Compound  Space group  System  experiment  Method  Remark  Result
WTiAl₁₀  P312  ε = -3% along [0001], all other strain components zero  -  DFT (PBEsol)  -  strain energy 10.92 meV/atom; longitudinal stress in uniaxial tension (+) or compression (−) -7.386 GPa
Cd3Be3SSe5  P3m1  -  -  HSE06@PBE  -  theoretical energy band gap 1.8 eV
Nb₂HfN₃  Immm  at 3 GPa  -  DFT (PBEsol)  -  atomic volume 11 A^3/atom
Ca₃Hf₃Cd₂C₂  P-4m2  -  -  r2SCAN meta-GGA  -  atomic volume 21 A^3/atom
GeSe  -  sheet  -  LAK  -  ionization energy 4.8 eV
Mg₃InGaO₆  R3m  -  -  SevenNet-l3i5 (machine-learned potential)  -  Voigt–Reuss–Hill shear modulus 51.11 GPa; aggregate Young's modulus Y (VRH) 135.3 GPa; elastic stiffness constant C11 199.2 GPa; elastic stiffness constant C12 103.4 GPa; elastic stiffness constant C13 84.87 GPa; elastic stiffness constant C33 204.1 GPa
Al₂O₃  R3m  +2.4% uniaxial strain parallel to [0001]  unstrained Al2O3 (α, R-3c): band gap = 8.7 eV (single crystal)  DFT-LDA  -  theoretical E_g^dir 4.338 eV
MoCo₂  Fd-3m  -  -  DFT (PBEsol)  -  heat of formation 0.0 eV atom⁻¹
Y₂NiAlO₆  P4/mmm  at 4.5 GPa  -  PET-OMat-S (machine-learned potential)  -  atomic volume 10 A^3/atom
CaZn₃O₄  Pm  -  -  DFT (PBE)  -  atomic volume 14 A^3/atom
CaHfNi₂C₂  P-4m2  -  -  PET-OMat-S (machine-learned potential)  -  minimum optical phonon frequency ω_min at the Γ point (imaginary modes negative) 121.4 1/cm
NaLiTaNbO₆  R3  (0001)-plane biaxial strain: +1.2%  -  PET-MAD-S 1.6+D3(BJ) (machine-learned potential)  -  strain energy 2.382 meV/atom; avg. in-plane stress (+ = tension) 2.714 GPa
B6As5N  P31m  on the lattice of B6P5N  -  DFT (PBE)  -  theoretical E_g^dir 0.911 eV
Ba3Mg2Zr3Sb10  Amm2  -  -  PET-MAD-S 1.6 (machine-learned potential)  -  atomic volume 28 A^3/atom
Al₂PAs  R-3m  (0001)-plane biaxial strain: +2%  -  revPBE  -  atomic volume 18 A^3/atom
HfZr₃C₄  Pm-3m  +2% uniaxial strain parallel to [111]  -  r2SCAN meta-GGA  -  a 4.713 Å; mass density 7.940 g/cc; ⟨d_NN⟩ 2.356 Å; shortest Hf nearest-neighbour distance 2.356 Å; d_max from Hf to its first coordination shell 2.356 Å; average transverse strain -0.387 %
cubic Mg₂Ge  -  at 2 GPa  Mg2Ge (CaF2 type, Fm-3m) at ambient pressure: electron mass = 0.18 m_e (lowest conduction subband at X)  GLLB-SC  -  effective mass of electrons 0.24 m_e
TaNO  C2/m  -1.6% uniaxial strain along [100]  TaNO (C2/m): a = 12.931, b = 3.874, c = 6.698 Å (powder X-ray diffraction, on the paper's own axes)  DFT (PBEsol)  -  a 12.85 Å; cell length b 3.890 Å; c-axis lattice parameter 6.710 Å; mass density 8.751 g/cc; ⟨d_NN⟩ 1.945 Å; shortest O nearest-neighbour distance 1.913 Å
Ti₂CNb  R-3m  at 2 GPa  -  DFT (PBEsol)  -  near-Fermi-level density of states (DOS, window half-width ≈ 0.2 eV) 1.033 states/eV per atom; average v_F 2.746 10⁵ m/s
TiNbN₂  P4/mmm  -1% uniaxial strain parallel to [100]  -  DFT (PBE)  -  atomic volume 10 A^3/atom
Ga₂Al₃P₂As₃  Cm  (001)-plane biaxial strain: +3.6%  -  DFT (PBE)  -  d_max from P to its first coordination shell 2.450 Å; out-of-plane strain normal to (001) -3.071 %
Al4Sb3P  Amm2  Ima2 order  -  DFT (PBE)  doubtful: it includes the strain energy of another functional's geometry  energy relative to the P-43m ordering 9.115 meV/atom
Mg₃Al₄  C2/m  (001)-plane biaxial strain: -1%  -  r2SCAN meta-GGA  doubtful: it includes the strain energy of another functional's geometry  strain energy 4.192 meV/atom
InGa₂Al₂As₅  Cm  (001)-plane biaxial strain: +1%  -  DFT (PBE)  -  theoretical energy band gap 0.5 eV
ZrSe2  -  sheet  -  DFT (PBEsol)  -  ionization energy 5.5 eV
Cr₃Si  Fm-3m  (110)-plane biaxial strain: +3%  unstrained Cr3Si (Pm-3n): volume = 11.81 Å³/atom (diffraction)  MACE-MPA-0 (machine-learned potential)  -  atomic volume 12 A^3/atom
MgZnO₂  P3m1  -  -  r²SCAN+D4  -  heat of formation -2.3 eV atom⁻¹
anti-CdI2-type Ti₂O  -  (0001)-plane biaxial strain: +1.5%  -  DFT-LDA  -  atomic volume 12 A^3/atom
B2 CoFe  -  +0.8% uniaxial strain parallel to [001]  unstrained CoFe (Pm-3m): volume = 11.66 Å³/atom (diffraction)  MEAM (force field)  -  atomic volume 12 A^3/atom
Li₂HfO₃  C2/m  (001)-plane biaxial strain: +1%  -  GW (G0W0@PBEsol)  -  theoretical energy band gap 6.2 eV
TlInV₂O₆  R-3  R-3 ordering, 0% unlike pairs  -  DFT (PBE)  -  heat of formation -1.6 eV atom⁻¹
SiFe₂Al  Fm-3m  -  -  DFT (PBEsol)  -  Voigt–Reuss–Hill shear modulus 135.8 GPa; aggregate Young's modulus Y (VRH) 341.6 GPa; polycrystalline Poisson's ratio ν (Hill average) 0.257; isotropic aggregate V_P 8.008 km/s; transverse acoustic velocity v_T in polycrystalline form 4.577 km/s; θ_D from elastic constants 687.6 K